DFT results

At the rev-vdW-DF2 level, TlH$_2$N (space group P2$_1$/m, no. 11) ((001) in-plane biaxial strain of +0.5%) shows a hole effective mass (harmonic mean over directions) of 0.856 m0, a strain energy of -0.027 meV/atom and an average in-plane stress (tensile positive) of 0.150 GPa. In the lab, CO2 (Pa-3) shows a Poisson's ratio of 0.26 (80 K), a longitudinal speed of sound of 2.9 km/s (80 K, sound velocity measurement by Yamashita and Kato) and a transverse speed of sound of 1.65 km/s (80 K, sound velocity measurement by Yamashita and Kato). In the lab, CO2 (solid, Pa-3) shows a Debye temperature of 140 K (calorimetric, from low-temperature heat capacity). According to DFT (PBEsol), β-cristobalite-like carbon dioxide has an elastic tensor component C$_{33}$ of 309.0 GPa, an elastic tensor component C$_{44}$ of 169.4 GPa, a Poisson's ratio (Voigt–Reuss–Hill average) of 0.166, a longitudinal sound velocity v$_l$ (polycrystalline) of 9.968 km/s, a v$_t$ (polycrystal) of 6.309 km/s and a Debye characteristic temperature from elastic data of 1051 K.